First-principles data

formula; space group; system; experiment; theory; remark; result
RuCo5; P2/m; uniaxially strained by +0.5% along [010]; -; SevenNet-0 (machine-learned potential); -; "energy difference ΔE with respect to the unstrained lattice 0.125 meV per atom; axial stress under uniaxial loading (tensile positive) 0.693 GPa"
PdAu3; C2/m; +0.8% biaxial strain in the (100) plane; -; EAM (force field); -; average volume per atom 16.5 A^3/atom
PtTe; R-3m; under biaxial strain of +2% in the (0001) plane; -; PBE+rVV10L; -; "density of electronic states g(E) within roughly 0.2 eV on either side of the Fermi level 0.483 states/eV per atom; avg. Fermi velocity v_F 8.167 10⁵ m/s"
Ag2AsO3F; C2/c; uniaxially strained by -4.5% along [100]; -; DFT (PBEsol); -; average volume per atom 14.1 A^3/atom
Li2Ni5Ga3; Cmcm; -; -; DFT (PBE); -; maximum spin magnetic moment on a single atom 0.000 Bohr magnetons
YSc; P-6m2; +1.2% biaxial strain in the (0001) plane; -; DFT (PBE); -; average volume per atom 29.2 A^3/atom
HfZrTi2O8; C222; uniaxially strained by -3% along [010]; -; r2SCAN meta-GGA; -; average volume per atom 12.6 A^3/atom
HfGeO4; R-3m; in the HfZrO4 lattice; -; LAK; -; calculated E_g^dir 2.133 eV
Sb2SeTe2; R3m; -; Sb2SeTe2 (R-3m): volume = 30.32 Å³/atom (302 K, diffraction); vdW-DF-cx; -; average volume per atom 30.9 A^3/atom
Cs2S; -; sheet; -; DFT (PBEsol); -; mean 2D Young's modulus 8.59 N/m
MnFeCoNi; Pmm2; +1.6% biaxial (001) strain at constant perpendicular cell length; unstrained MnFeCoNi (fcc, Fm-3m): saturation moment per atom = 0.19 μB (as-cast, not at 0 K); DFT (PBEsol); -; net spin moment 0.94 Bohr magnetons per atom
TiCoGe; P-62m; -; -; DFT (PBEsol); -; "density of electronic states g(E) within roughly 0.2 eV on either side of the Fermi level 0.802 states/eV per atom; spin polarization P close to the Fermi level 6.55 %; maximum spin magnetic moment on a single atom 0.141 Bohr magnetons"
CdZnSSe; P3m1; under biaxial strain of -1% in the (0001) plane; -; PET-OMat-S (machine-learned potential); -; "energy difference ΔE with respect to the unstrained lattice 1.582 meV per atom; average in-plane stress (tensile positive) -1.050 GPa"
NbMoRu2; P4/mmm; under biaxial strain of -0.75% in the (100) plane; -; DFT (PBEsol); -; "c 7.324 Å; ρ 10.98 g/cm³; average distance from each atom to its closest neighbor 2.689 Å; minimum distance from Ru to its nearest neighbors 2.659 Å; largest Ru–ligand distance in the first coordination shell 2.862 Å; strain perpendicular to the (100) plane 0.677 %"
B2 SiRu; -; in the AlRu lattice; -; DFT (PBE); without LO-TO splitting; top zone-centre optical mode 160 cm⁻¹
Cr2IBr5; -; two-dimensional crystal, in-plane strain: -2%, biaxial; -; DFT (PBE); -; net spin moment 0.75 Bohr magnetons per atom
CoAsO3; R3c; under biaxial strain of +3% in the (0001) plane; -; DFT (PBEsol); doubtful; "minimum distance from O to its nearest neighbors 1.931 Å; strain perpendicular to the (0001) plane -2.413 %"
calcite-type VBO3; -; -; -; DFT (PBEsol); -; frequency of the lowest Γ-point optical mode (negative values denote imaginary frequencies) 249.6 cm⁻¹
MgZnSn2O6; R3; -; -; SevenNet-l3i5 (machine-learned potential); -; average volume per atom 11.8 A^3/atom
GeSi2O6; C222; -; -; r2SCAN meta-GGA; -; CBM effective mass 0.53 mₑ
Ba2NaRuO6; Fm-3m; -; -; DFT (PBE); -; frequency of the lowest Γ-point optical mode (negative values denote imaginary frequencies) -71.32 cm⁻¹
Ti4MoC5; R-3m; uniaxially strained by +0.5% along [0001]; -; rev-vdW-DF2; -; calculated E_g 0.00 eV
beta-Ca3Al2N4; -; +2% [001] uniaxial strain, lateral dimensions fixed; -; PET-OMat-S (machine-learned potential); -; "energy difference ΔE with respect to the unstrained lattice 2.882 meV per atom; axial stress under uniaxial loading (tensile positive) 3.325 GPa"
Na3Bi2; C2/c; -2.4% uniaxial strain along [100]; -; DFT (PBE); -; calculated E_g 0.00 eV